{"formula": "CuMg2Sc3", "sg": "P4/mmm, no. 123", "xc": "r²SCAN", "optical absorption per unit volume of a small spherical particle in water between 400 and 700 nm [μm²/μm³]": 27, "optical absorption per unit volume of a small spherical particle in water between 700 and 1350 nm [μm²/μm³]": 6.2}
{"formula": "GaCuCl4", "sg": "P-42c, no. 112", "xc": "r²SCAN", "electric field gradient V_zz at Cu [×10²¹ V/m²]": -0.61, "Cu quadrupolar asymmetry parameter η_Q": 0.00, "unsigned quadrupole coupling constant (QCC) of Cu [MHz]": 3.24, "Cu NQR frequency ν_NQR (highest line) [MHz]": 1.62, "electric field gradient V_zz at Ga [×10²¹ V/m²]": -0.30, "Ga quadrupolar asymmetry parameter η_Q": 0.79}
{"formula": "VNa3K3I8", "sg": "R-3m, no. 166", "xc": "r2SCAN+U+rVV10", "nearest-neighbour V–I distance [angstrom]": 2.93, "nearest-neighbour Na–I distance [angstrom]": 3.19, "nearest-neighbour K–I distance [angstrom]": 3.44}
{"formula": "AgBiO3", "sg": "R-3", "expt.": "optical gap = 0.87 eV (diffuse reflectance)", "xc": "HSE06", "calculated band gap including spin-orbit coupling [eV]": 0.00}
{"formula": "CuMgF5", "sg": "P21/c", "xc": "r²SCAN", "nearest-neighbour Cu–F distance [angstrom]": 1.84, "nearest-neighbour Mg–F distance [angstrom]": 1.92}
{"formula": "Pd6YO8", "sg": "Fm-3m, no. 225", "xc": "r²SCAN", "atomic volume [Å3/atom]": 14.7}
{"formula": "CuMgH3", "sg": "Ama2, no. 40", "xc": "HSE06", "calculated band gap E_g [eV]": 2.10}
{"formula": "Fe2Cs3Cl8", "sg": "C2/m, no. 12", "xc": "r2SCAN+U+rVV10", "average QTAIM charge of Cs [e]": 0.88, "average QTAIM charge of Fe [e]": 1.48, "average QTAIM charge of Cl [e]": -0.70}
{"formula": "ZnMo2", "sg": "P-3m1, no. 164", "xc": "r²SCAN", "bulk elastic modulus [GPa]": 213}
{"formula": "PdFeSc2C", "sg": "P4/mmm, no. 123", "xc": "r²SCAN", "Re ε_r at 633 nm wavelength": 1.6, "imaginary relative permittivity (2nk) at 633 nm": 14}
{"formula": "Ga4Ru3Y2", "sg": "Fmmm, no. 69", "xc": "r²SCAN", "PDOS(E_F) of yttrium 4d orbitals per eV per atom of Y": 0.43, "PDOS(E_F) of ruthenium 4d orbitals per eV per atom of Ru": 0.82, "PDOS(E_F) of gallium 4s orbitals per eV per atom of Ga": 0.047, "PDOS(E_F) of gallium 4p orbitals per eV per atom of Ga": 0.31}
{"formula": "Cu2ScYSi2", "sg": "P-3m1, no. 164", "xc": "r²SCAN", "optical absorption per unit volume of a small spherical particle in water between 400 and 700 nm [μm²/μm³]": 21, "optical absorption per unit volume of a small spherical particle in water between 700 and 1350 nm [μm²/μm³]": 4.9}
{"formula": "SrMgGe", "sg": "Pnma", "xc": "r²SCAN", "enthalpy of formation [eV/atom]": -0.63}
{"formula": "titanium(IV) selenide", "sg": "R-3m, no. 166", "xc": "r2SCAN+rVV10", "PDOS(E_F) of titanium 3d orbitals per eV per atom of Ti": 0.39, "PDOS(E_F) of selenium 4p orbitals per eV per atom of Se": 0.073}
{"formula": "Ru3Ta2Si2", "sg": "R3m, no. 160", "xc": "r²SCAN", "bulk elastic modulus [GPa]": 249}
{"formula": "calcium magnesium disilicate", "sg": "C2/c, no. 15", "expt.": "volume = 10.93 Å³/atom (10 K, diffraction)", "xc": "r²SCAN", "atomic volume [Å3/atom]": 12.4}